| crystal | symmetry | functional | cell volume per atom [Å³ per atom] | experiment |
|---|---|---|---|---|
| ZnCdO₂ | No. 115 | WC | 13.9 | - |
| ScAlO₃ | No. 8 | DFT (PBEsol) | 11.1 | ScAlO3 (Pnma): volume 9.30 Å³/atom (293 K, diffraction) |
| Hf₂ZrCB₂ | No. 156 | DFT (PBEsol) | 13.4 | - |
| 3R-MoS₂ | No. 160 | MACE-MPA-0+D3(BJ) (machine-learned potential) | 17.5 | volume 17.73 Å³/atom (diffraction) |